{"compound": "Ti3CN2(10-10)", "space_group": "#164", "system": "7.9 Å film", "method": "DFT-PBE", "average nearest-neighbor distance ⟨dNN⟩ [Å]": 1.989, "distance between the top and bottom atomic planes of the slab [Å]": 6.621, "smallest interatomic separation [Å]": 1.898}
{"compound": "GaBaLiP2", "space_group": "#119", "method": "DFT-r2SCAN", "calculated band gap [eV]": 0.69}
{"compound": "ordered Ga0.8Al0.2P(11-20)", "space_group": "#160", "system": "3.8 Å film", "method": "DFT (LDA)", "valence band maximum below the vacuum level [eV]": 5.67}
{"compound": "ordered Ta1.5Nb0.5O5", "space_group": "#6", "method": "DFT-PBEsol", "volume [Å³/atom]": 13.8}
{"compound": "SnMg2GeO6", "space_group": "#146", "system": "neutral Ge vacancy defect (VGe), 40-atom cell, from the pure elements", "method": "DFT-PBE", "remark": "doubtful: it includes the strain energy of another functional's geometry", "formation enthalpy [eV]": 10.62}
{"compound": "Ni4PtRuSi6", "space_group": "#121", "method": "DFT (LDA)", "electronic DOS in a window of about ±0.4 eV centered on the Fermi energy [states/eV per atom]": 0.477}
{"compound": "GeSi2", "space_group": "#164", "system": "Ga atom occupying a Ge lattice site (GaGe), under +1% of biaxial strain in the (0001) plane ({111} on the underlying cubic axes), 1 in 8", "method": "DFT-PBEsol", "unit cell dimension a [Å]": 3.934, "cell parameter along the c axis [Å]": 9.511, "average distance from the dopant site to its 4 nearest neighbors [Å]": 2.410, "ΔV_atom/V_atom [%]": 0.394}
{"compound": "FeCo", "space_group": "#67", "experiment": "FeCo (CuZn type, Pm-3m): ordered moment = 3 μB (for Fe, ordered state)", "method": "WC", "electronic DOS in a window of about ±0.2 eV centered on the Fermi energy [states/eV per atom]": 1.048, "mean Fermi velocity ⟨vF⟩ [10⁵ m/s]": 2.813, "spin polarisation near the Fermi level [%]": -63.88, "maximum spin magnetic moment on a single atom [μ_B]": 2.503}
{"compound": "CrLiSSe(11-20)", "space_group": "#160", "system": "7.2 Å film", "method": "DFT-r2SCAN", "magnetic moment [Bohr magnetons per atom]": 0.75}
{"compound": "NiAs-type CrSb", "experiment": "volume = 19.88 Å³/atom (diffraction)", "method": "DFT-PBE", "volume [Å³/atom]": 20.5}
{"compound": "In3AlP2Sb2", "space_group": "#42", "method": "PET-MAD-S 1.6 (machine-learned potential)", "volume [Å³/atom]": 28.6}
{"compound": "Ta2CAl(11-20)", "space_group": "#166", "system": "4.6 Å film", "method": "MS2", "electronic DOS in a window of about ±0.2 eV centered on the Fermi energy [states/eV per atom]": 0.598}
{"compound": "NaAgO", "space_group": "F-43m", "system": "(110) surface, 8.1 Å film", "method": "DFT-PBE", "surface energy σ [J m⁻²]": 0.14}
{"compound": "NiCoSi2(010)", "space_group": "#26", "system": "11.5 Å film", "method": "DFT (LDA)", "remark": "doubtful: it includes the strain energy of another functional's geometry", "surface energy σ [J m⁻²]": 3.66}
{"compound": "Pb2Rh(101)", "space_group": "#140", "system": "8.9 Å film", "method": "DFT-PBEsol", "electronic DOS in a window of about ±0.2 eV centered on the Fermi energy [states/eV per atom]": 0.612}
{"compound": "NiPO3", "space_group": "#12", "system": "neutral antisite Ni on the P sublattice (NiP), 30-atom cell", "method": "rev-vdW-DF2", "remark": "not the ground state; doubtful: the moment doesn't fit the electron count, so bands are partly filled on this k-mesh", "total magnetic moment per cell [μ_B]": 11.66, "maximum spin magnetic moment on a single atom [μ_B]": 1.417}
{"compound": "In4Ca4SbAs3", "space_group": "#160", "system": "neutral As vacancy defect (VAs), 24-atom cell, from the pure elements", "method": "DFT-PBEsol", "formation enthalpy [eV]": 2.24}
{"compound": "GaSb(110)", "space_group": "#123", "system": "11.6 Å film", "method": "WC", "electronic DOS in a window of about ±0.2 eV centered on the Fermi energy [states/eV per atom]": 0.457}
{"compound": "HfSeTe", "space_group": "#8", "system": "two-dimensional crystal, 1 layer", "method": "r2SCAN+rVV10", "electronic DOS in a window of about ±0.2 eV centered on the Fermi energy [states/eV per atom]": 0.117}
{"compound": "ZnPdSrSi2(100)", "space_group": "#119", "system": "6.4 Å film", "method": "DFT-PBE", "surface energy σ [J m⁻²]": 1.00}
{"compound": "GaIn2AlP4", "space_group": "#111", "method": "DFT-r2SCAN", "ΔEf [eV/atom]": -0.48}
{"compound": "ordered KCl0.6Br0.4(100)", "space_group": "#71", "system": "6.7 Å film", "method": "DFT-PBEsol", "calculated minimum direct band gap [eV]": 3.986}
{"compound": "TlCsP2S6(100)", "space_group": "#44", "system": "7.1 Å film", "method": "DFT-PBE", "calculated minimum direct band gap [eV]": 1.733}
{"compound": "ScInO3", "space_group": "#155", "system": "neutral O vacancy defect (VO) (site 1 of 2), 40-atom cell", "method": "DFT-PBE", "mean radial shift ⟨Δr⟩ of the defect's first neighbours (negative if inward) [Å]": -0.078, "largest displacement magnitude among host-lattice atoms [Å]": 0.314}